Calculations on Cd$_{3}$SeTe$_{2}$ (I$\bar{4}$m2) with SevenNet-0 (machine-learned potential) yield a second-order elastic constant C$_{44}$ of 13.88 GPa, a Poisson's ratio from the Hill-averaged bulk and shear moduli of 0.373, an aggregate compressional wave velocity V$_{P}$ of 3.010 km s⁻¹, a shear sound speed (polycrystalline) of 1.354 km s⁻¹ and a θ$_{D}$^el of 140.1 K.

Calculations on Hf$_{2}$NCl (P$\bar{6}$m2) with PET-OMat-S (machine-learned potential) yield a second-order elastic constant C$_{44}$ of 49.22 GPa, a Poisson's ratio from the Hill-averaged bulk and shear moduli of 0.243, an aggregate compressional wave velocity V$_{P}$ of 4.479 km s⁻¹, a shear sound speed (polycrystalline) of 2.608 km s⁻¹ and a θ$_{D}$^el of 350.3 K.

With GGA-PBE, we obtain for Sn$_{2}$GeS$_{3}$ (P$\bar{3}$m1) a second-order elastic constant C$_{44}$ of 50.94 GPa, a Poisson's ratio from the Hill-averaged bulk and shear moduli of 0.234, an aggregate compressional wave velocity V$_{P}$ of 4.686 km s⁻¹, a shear sound speed (polycrystalline) of 2.762 km s⁻¹ and a θ$_{D}$^el of 317.8 K.

With WC, we obtain for B1 zirconium nitride a second-order elastic constant C$_{44}$ of 126.5 GPa, a Poisson's ratio from the Hill-averaged bulk and shear moduli of 0.245, an aggregate compressional wave velocity V$_{P}$ of 8.120 km s⁻¹, a shear sound speed (polycrystalline) of 4.718 km s⁻¹ and a θ$_{D}$^el of 682.7 K. Measurements on it find a C44 of 138 GPa (295 K, neutron scattering), a Poisson's ratio of 0.26 and a Debye temperature of 515 K (calorimetric).

Calculations on beta-tin nitride with PET-OMat-S+D3(BJ) (machine-learned potential) yield a second-order elastic constant C$_{44}$ of 8.86 GPa, a Poisson's ratio from the Hill-averaged bulk and shear moduli of 0.411, a Vickers hardness H$_{V}$ from an empirical formula of 3.227 GPa, an aggregate compressional wave velocity V$_{P}$ of 4.919 km s⁻¹, a shear sound speed (polycrystalline) of 1.916 km s⁻¹ and a θ$_{D}$^el of 252.5 K. In the lab, Sn3N4 (γ, spinel, Fd-3m) shows a Vickers hardness of 11 GPa.

With GGA-PBEsol, we obtain for B2 LaCd a second-order elastic constant C$_{44}$ of 36.50 GPa and a Poisson's ratio from the Hill-averaged bulk and shear moduli of 0.336.

With MACE-MPA-0 (machine-learned potential), we obtain for InAuSb$_{2}$ (P3m1) a second-order elastic constant C$_{44}$ of 5.64 GPa.

With PET-OMAD-S (machine-learned potential), we obtain for Sn$_{2}$SiGe$_{3}$ (P3m1) a second-order elastic constant C$_{44}$ of 25.76 GPa, a Poisson's ratio from the Hill-averaged bulk and shear moduli of 0.272, a Vickers hardness H$_{V}$ from an empirical formula of 4.496 GPa, an aggregate compressional wave velocity V$_{P}$ of 4.300 km s⁻¹, a shear sound speed (polycrystalline) of 2.406 km s⁻¹ and a θ$_{D}$^el of 269.1 K.

Calculations on VRu (Pm-3m) (on the lattice of VFe) with GGA-PBEsol yield a second-order elastic constant C$_{44}$ of 175.7 GPa, a Poisson's ratio from the Hill-averaged bulk and shear moduli of 0.368, an aggregate compressional wave velocity V$_{P}$ of 7.822 km s⁻¹, a shear sound speed (polycrystalline) of 3.579 km s⁻¹ and a θ$_{D}$^el of 533.1 K.

With PET-OMat-S (machine-learned potential), we obtain for Se$_{2}$MoO$_{9}$ (P$\bar{3}$m1) a second-order elastic constant C$_{44}$ of 161.0 GPa.

Calculations on BiFeO$_{2}$S (P4mm) with MACE-MPA-0 (machine-learned potential) (remark: not the ground state) yield a second-order elastic constant C$_{44}$ of 23.25 GPa, a Poisson's ratio from the Hill-averaged bulk and shear moduli of 0.347, an aggregate compressional wave velocity V$_{P}$ of 5.041 km s⁻¹, a shear sound speed (polycrystalline) of 2.442 km s⁻¹ and a θ$_{D}$^el of 319.1 K.

Calculations on Ba$_{2}$ZrSnO$_{6}$ (P4/mmm) with SevenNet-l3i5 (machine-learned potential) yield a second-order elastic constant C$_{44}$ of 84.89 GPa.

Calculations on Y$_{2}$Sc$_{2}$AlN$_{5}$ (R3m) with SevenNet-l3i5 (machine-learned potential) yield a second-order elastic constant C$_{44}$ of 107.0 GPa, a Poisson's ratio from the Hill-averaged bulk and shear moduli of 0.273, an aggregate compressional wave velocity V$_{P}$ of 7.919 km s⁻¹, a shear sound speed (polycrystalline) of 4.422 km s⁻¹ and a θ$_{D}$^el of 635.9 K.

Calculations on VSi (Fm$\bar{3}$m) with r²SCAN yield a second-order elastic constant C$_{44}$ of 0.90 GPa and a Poisson's ratio from the Hill-averaged bulk and shear moduli of 0.414.

Calculations on InGa$_{4}$P$_{2}$Sb$_{3}$ (R3m) with PET-OMat-S (machine-learned potential) yield a second-order elastic constant C$_{44}$ of 26.19 GPa.

Calculations on Cs$_{2}$PbSnI$_{6}$ (P4/m) with PET-OMAD-S (machine-learned potential) yield a second-order elastic constant C$_{44}$ of 4.61 GPa.

With SevenNet-l3i5 (machine-learned potential), we obtain for Sn$_{2}$C$_{3}$Si$_{3}$ (P3m1) (remark: doubtful: it relaxed to a cell whose proportions differ from the given one's by over 8%) a second-order elastic constant C$_{44}$ of 46.49 GPa, a Poisson's ratio from the Hill-averaged bulk and shear moduli of 0.281, an aggregate compressional wave velocity V$_{P}$ of 6.006 km s⁻¹, a shear sound speed (polycrystalline) of 3.314 km s⁻¹ and a θ$_{D}$^el of 446.9 K.

Calculations on Nb$_{5}$As$_{6}$ (P6$_{3}$/mcm) with PET-OMat-S (machine-learned potential) yield a second-order elastic constant C$_{44}$ of 58.91 GPa, a Poisson's ratio from the Hill-averaged bulk and shear moduli of 0.287, an aggregate compressional wave velocity V$_{P}$ of 4.436 km s⁻¹, a shear sound speed (polycrystalline) of 2.425 km s⁻¹ and a θ$_{D}$^el of 301.5 K.

With PET-OMat-S (machine-learned potential), we obtain for TiTaAl$_{2}$ (P4/mmm) a second-order elastic constant C$_{44}$ of 113.4 GPa, a Poisson's ratio from the Hill-averaged bulk and shear moduli of 0.273, an aggregate compressional wave velocity V$_{P}$ of 5.572 km s⁻¹, a shear sound speed (polycrystalline) of 3.113 km s⁻¹ and a θ$_{D}$^el of 405.1 K.

Calculations on ZrSn$_{3}$Se$_{8}$ (R$\bar{3}$m) (with the lattice vectors of ZrSn$_{3}$S$_{8}$) with GGA-PBEsol yield a second-order elastic constant C$_{44}$ of 19.23 GPa.

Calculations on beta′-CuZn with GGA-PBEsol yield a second-order elastic constant C$_{44}$ of 97.53 GPa and a Poisson's ratio from the Hill-averaged bulk and shear moduli of 0.387. As measured, it has a C44 of 82.4 GPa (experiment) and a Poisson's ratio of 0.356 (298 K, adiabatic, Hill average of single-crystal elastic constants, ultrasonic).

Calculations on Fe$_{2}$CoGa (P4/mmm) with PET-OMat-S (machine-learned potential) yield a second-order elastic constant C$_{44}$ of 93.19 GPa and a Poisson's ratio from the Hill-averaged bulk and shear moduli of 0.313.

With PET-MAD-S 1.6 (machine-learned potential), we obtain for HfAuGe (I4/mmm) a second-order elastic constant C$_{44}$ of 29.56 GPa, a Poisson's ratio from the Hill-averaged bulk and shear moduli of 0.358, an aggregate compressional wave velocity V$_{P}$ of 3.869 km s⁻¹, a shear sound speed (polycrystalline) of 1.820 km s⁻¹ and a θ$_{D}$^el of 232.5 K.

With PET-OMat-S (machine-learned potential), we obtain for Li$_{2}$FeP$_{2}$Te$_{6}$ (P312) a second-order elastic constant C$_{44}$ of 5.48 GPa, a Poisson's ratio from the Hill-averaged bulk and shear moduli of 0.274, an aggregate compressional wave velocity V$_{P}$ of 2.807 km s⁻¹, a shear sound speed (polycrystalline) of 1.566 km s⁻¹ and a θ$_{D}$^el of 173.7 K.

With PET-MAD-S 1.6 (machine-learned potential), we obtain for hexagonal molybdenum disilicide a second-order elastic constant C$_{44}$ of 139.9 GPa.

With PET-MAD-S 1.6 (machine-learned potential), we obtain for ordered Si$_{0.5}$Ge$_{0.5}$ (P$\bar{3}$m1) a second-order elastic constant C$_{44}$ of 42.17 GPa.

With PET-OMAD-S (machine-learned potential), we obtain for AlBAs2 (P-4m2) a second-order elastic constant C$_{44}$ of 62.46 GPa, a Poisson's ratio from the Hill-averaged bulk and shear moduli of 0.260, a Vickers hardness H$_{V}$ from an empirical formula of 7.834 GPa, an aggregate compressional wave velocity V$_{P}$ of 6.088 km s⁻¹, a shear sound speed (polycrystalline) of 3.467 km s⁻¹ and a θ$_{D}$^el of 437.4 K.

Calculations on Ta (tantalum) (Im$\bar{3}$m) with GGA-PBE yield a second-order elastic constant C$_{44}$ of 76.62 GPa, a Poisson's ratio from the Hill-averaged bulk and shear moduli of 0.349, an aggregate compressional wave velocity V$_{P}$ of 4.142 km s⁻¹, a shear sound speed (polycrystalline) of 1.994 km s⁻¹ and a θ$_{D}$^el of 253.5 K. In the lab, Ta (Im-3m) shows a C44 of 82.5 GPa (single crystal), a Poisson's ratio of 0.35 (annealed), a longitudinal speed of sound of 4159 m/s, or 4.159 km/s (293 K), a transverse speed of sound of 2036 m/s (293 K) and a Debye temperature of 230 K (calorimetric, low temperature).

Calculations on L12 LuGa$_{3}$ with BLYP yield a second-order elastic constant C$_{44}$ of 19.27 GPa, a Poisson's ratio from the Hill-averaged bulk and shear moduli of 0.321, an aggregate compressional wave velocity V$_{P}$ of 3.178 km s⁻¹, a shear sound speed (polycrystalline) of 1.633 km s⁻¹ and a θ$_{D}$^el of 199.8 K. Experimentally, it has a Debye temperature of 232 K (cubic AuCu3-type, single crystal, calorimetric, specific heat).

With PET-OMat-S (machine-learned potential), we obtain for Lu$_{6}$GaAlC$_{2}$ (P4/mmm) a second-order elastic constant C$_{44}$ of 68.06 GPa.

Calculations on InBGe (P6$_{3}$/mmc) with PET-OMAD-S (machine-learned potential) yield a second-order elastic constant C$_{44}$ of 2.94 GPa and a Poisson's ratio from the Hill-averaged bulk and shear moduli of 0.355.

Calculations on Mg$_{4}$TiSnO$_{8}$ (F$\bar{4}$3m) with GGA-PBEsol yield a second-order elastic constant C$_{44}$ of 93.59 GPa, a Poisson's ratio from the Hill-averaged bulk and shear moduli of 0.291, an aggregate compressional wave velocity V$_{P}$ of 7.769 km s⁻¹, a shear sound speed (polycrystalline) of 4.219 km s⁻¹ and a θ$_{D}$^el of 632.0 K.